Computed values

Calculations on Bi2Te2SeS in P-1 with DFT (r2SCAN) (remark: without LO-TO splitting) yield a highest Γ-point phonon frequency of 281 cm^-1. With PET-OMat-S (machine-learned potential), we obtain for BiTlMgCl6 in P312 a second-order elastic constant C44 of 5.72 GPa, a νH of 0.331, a longitudinal wave velocity of the polycrystalline aggregate of 2.537 km s⁻¹, a polycrystalline transverse sound velocity of 1.274 km s⁻¹ and a θD from the mean sound velocity of 133.4 K. Calculations on tetragonal SRO in I4/mcm ((110) biaxial strain, ε = -1%) with hybrid DFT (HSE06) yield a theoretical band gap of 0.0 eV. In the lab, unstrained SrRuO3 (Pnma) shows a band gap of 0 eV (a metal, no gap). Calculations on Pd5Mg in Cmmm ((001) plane strained biaxially by +2.4%, remaining dimensions unchanged) with AM05 yield a near-Fermi-level density of states (DOS, window half-width ≈ 0.2 eV) of 1.088 states/eV per atom, a total energy per atom referenced to zero strain of 17.87 meV/atom and a mean in-plane normal stress in the tension-positive convention of 7.383 GPa. Calculations on Zn3MgSe3Te in Amm2 ((001) biaxial strain, ε = +3%) with DD-r2SCANH yield a theoretical direct gap Eg,dir of 2.615 eV. Calculations on GaHg3Sr in I4mm (uniaxially strained by +1.5% along [100]) with DFT (r2SCAN) yield a lowest zone-center optical phonon frequency (negative if imaginary) of 19.52 cm^-1. Calculations on V4Mo in R-3m (at 8 GPa) with PET-OMAD-S (machine-learned potential) yield a lowest zone-center optical phonon frequency (negative if imaginary) of 182.0 cm^-1. With PET-OMAD-S (machine-learned potential), we obtain for Mo2TaHf in P4/mmm a volume per atom of 17 Å3/atom. Calculations on GaInY2Se in Cm with PET-OMAD-S (machine-learned potential) yield a max. Γ phonon freq. (computed cell) of 239.2 cm^-1 and a ΔH_mix relative to Y2Ga2Se (R-3m) and Y2In2Se (R-3m) of 14.01 meV/atom. With r2SCANh, we obtain for HgSn3Pb2S6 in Cm a theoretical direct gap Eg,dir of 1.210 eV. Calculations on PdAu4Sn in C2/m (+0.75% biaxial strain in the (010) plane) with DFT (r2SCAN) yield a distance from palladium to the furthest atom in its first coordination sphere of 3.048 angstrom and a lattice strain Δd/d0 of the (010) planes of -1.141 %. With PBEsol+SOC, we obtain for GaB3Sb4 in Pmm2 a near-Fermi-level density of states (DOS, window half-width ≈ 0.4 eV) of 0.050 states/eV per atom. Calculations on SiGe9 in I-4m2 (uniaxially strained by -1.6% along [110]) with hybrid DFT (HSE06) yield a mean transverse strain ε_trans of 0.429 %. With revTPSS, we obtain for Pb2Sn2SSe3 in R3m a volume per atom of 27 Å3/atom. Calculations on InLa3Ag2 in P4/mmm (at the lattice parameters of Mg2La3In) with DFT (LDA) yield a theoretical band gap of 0.0 eV. Calculations on ZnCd3S4 in I-42m with DFT (r2SCAN) yield a volume per atom of 24 Å3/atom. With DFT-PBEsol, we obtain for Cu3MoAs2 in P-4m2 a second-order elastic constant C33 of 278.6 GPa, a second-order elastic constant C44 of 16.82 GPa, a νH of 0.387, a longitudinal wave velocity of the polycrystalline aggregate of 4.779 km s⁻¹, a polycrystalline transverse sound velocity of 2.051 km s⁻¹ and a θD from the mean sound velocity of 284.1 K. With GFN1-xTB (tight binding), we obtain for Ge3Si2C in P3m1 (+0.8% biaxial strain in the (11-20) plane) a near-Fermi-level density of states (DOS, window half-width ≈ 0.2 eV) of 0.134 states/eV per atom, a total energy per atom referenced to zero strain of 0.612 meV/atom and a mean in-plane normal stress in the tension-positive convention of 0.559 GPa. Calculations on Bi4O7 in P-1 with GW (G0W0 from r2SCAN) yield a theoretical direct gap Eg,dir of 2.545 eV. Measurements on it find a band gap of 1.89 eV (optical gap quoted from earlier work). With hybrid DFT (HSE06), we obtain for RuV2Ti in F-43m (9 GPa) (remark: without LO-TO splitting) a highest Γ-point phonon frequency of 308 cm^-1. Calculations on Sr3Se2Te in P-3m1 with PET-OMAD-S (machine-learned potential) yield an enthalpy of formation of -2.0 eV per atom. Calculations on SrBaSeTe in R3m with PBEsol+D3 yield a lowest zone-center optical phonon frequency (negative if imaginary) of 83.54 cm^-1. Calculations on In2Mg in I4/mcm with SevenNet-l3i5 (machine-learned potential) yield an incompressibility of 32 GPa. Calculations on Zr2CuAs4 in P-4m2 (+1.5% biaxial strain in the (001) plane) with DFT (r2SCAN) yield an a-axis length of 3.822 angstrom, a lattice constant c of 8.962 angstrom, a density of 6.923 g/cm3, an average distance from each atom to its closest neighbor of 2.607 angstrom, a shortest bond length from Cu to its first coordination sphere of 2.384 angstrom and a distance from copper to the furthest atom in its first coordination sphere of 2.384 angstrom. With hybrid DFT (HSE06), we obtain for Cu2AgTi in I4/mmm (at the lattice parameters of TiRhCu2) a near-Fermi-level density of states (DOS, window half-width ≈ 0.2 eV) of 0.319 states/eV per atom and an avg. Fermi velocity vF of 5.102 10⁵ m/s. Calculations on wurtzite CdSe in P63mc with DFT (r2SCAN) yield a lowest zone-center optical phonon frequency (negative if imaginary) of 33.98 cm^-1, a directionally averaged lattice thermal conductivity κL at room temperature of 8.116 W m⁻¹ K⁻¹, a κL perpendicular to c at room temperature of 7.776 W m⁻¹ K⁻¹, a lattice contribution to the c-axis thermal conductivity at room temperature of 8.795 W m⁻¹ K⁻¹ and an average lattice thermal conductivity of the isotopically pure crystal at room temperature of 8.345 W m⁻¹ K⁻¹. Experimentally, it has a thermal conductivity of 0.063 W/(cm K) (300 K), a thermal conductivity of 6.2 W/(m K) (hexagonal, point group 6mm, single crystal, in the basal plane, 293 K) and a thermal conductivity of 6.9 W/(m K) (hexagonal, single crystal, along c, undoped). Calculations on GaInSb2 in P-4m2 (+3.6% shear, axes [110] and [001]) with DFT-PBEsol (remark: without LO-TO splitting) yield a highest Γ-point phonon frequency of 207 cm^-1. Calculations on AlInPSb in R3m with DFT (r2SCAN) (remark: without LO-TO splitting) yield a highest Γ-point phonon frequency of 352 cm^-1. With Stillinger-Weber (force field), we obtain for Hg5S2SeTe2 in R3m an incompressibility of 51 GPa. Calculations on CuTi5 in Cmmm with WC yield a near-Fermi-level density of states (DOS, window half-width ≈ 0.2 eV) of 1.543 states/eV per atom. Calculations on IrMnMoSi in Imm2 with AM05 (remark: doubtful) yield a near-Fermi-level density of states (DOS, window half-width ≈ 0.4 eV) of 0.410 states/eV per atom, a spin polarization near the Fermi level of 26.85 % and a largest atomic spin magnetic moment of 2.589 μB. Calculations on Zr4CP3 in Pm-3m with DFT (r2SCAN) yield a near-Fermi-level density of states (DOS, window half-width ≈ 0.4 eV) of 0.383 states/eV per atom.